{"compound": "Ir2CoGa", "space_group": "P4/mmm", "method": "DFT-PBEsol", "remark": "not the ground state; without LO-TO splitting", "maximum zone-center phonon frequency (no LO-TO splitting) [cm^-1]": 249}
{"compound": "SrN3Cl", "space_group": "P21/m", "method": "N12", "cell volume per atom [Å³ per atom]": 16.8}
{"compound": "SrGeTa2O8", "space_group": "C2/m", "system": "in the SrGeV2O8 lattice", "method": "DSH", "calculated bandgap [eV]": 7.73}
{"compound": "Mg2CdNi3Zn2", "space_group": "Immm", "method": "SevenNet-0 (machine-learned potential)", "remark": "without LO-TO splitting", "maximum zone-center phonon frequency (no LO-TO splitting) [cm^-1]": 291}
{"compound": "Bi2S2ICl", "space_group": "Pm", "method": "RPA@r2SCAN", "mixing enthalpy with respect to P3m1 BiSCl and P3m1 BiSI [meV per atom]": 2.572}
{"compound": "Na2PbCdCl6", "space_group": "R3", "method": "DFT-r2SCAN", "cell volume per atom [Å³ per atom]": 26.6}
{"compound": "ordered In0.5Al0.5Sb", "space_group": "P3m1", "system": "under biaxial strain of -2.25% in the (0001) plane", "method": "DFT-r2SCAN", "length of lattice vector a [angstrom]": 4.386, "lattice parameter c [angstrom]": 7.484, "mass density [g/cc]": 5.133, "mean NN distance [angstrom]": 2.697, "minimum distance from Sb to its nearest neighbors [angstrom]": 2.672, "longest center-to-vertex distance in the Sb coordination polyhedron [angstrom]": 2.827}
{"compound": "AgCu2PS4", "space_group": "Pmn21", "system": "-0.8% biaxial strain in the (001) plane", "method": "DFT-PBEsol", "remark": "doubtful", "⟨ε∞⟩": 9.380, "long-wavelength index of refraction (isotropic average)": 3.063}
{"compound": "ordered W0.5Mo0.5", "space_group": "Fd-3m", "method": "TPSS", "remark": "doubtful", "avg. Fermi velocity vF [10⁵ m/s]": 4.827}
{"compound": "LaCo2NiCu2", "space_group": "Cccm", "method": "PET-OMat-S (machine-learned potential)", "bulk modulus K [GPa]": 117}
{"compound": "TiSn3S3Se5", "space_group": "P3m1", "system": "+1.6% axial strain in the [1-100] direction", "method": "r2SCAN+D3(BJ)", "total energy per atom referenced to zero strain [meV per atom]": 2.104, "uniaxial stress σ (positive in tension) [GPa]": 1.746}
{"compound": "MnP-type ZrTe", "method": "DFT-PBEsol", "cell volume per atom [Å³ per atom]": 23.7, "experiment": "volume = 24.20 Å³/atom (293 K, diffraction)"}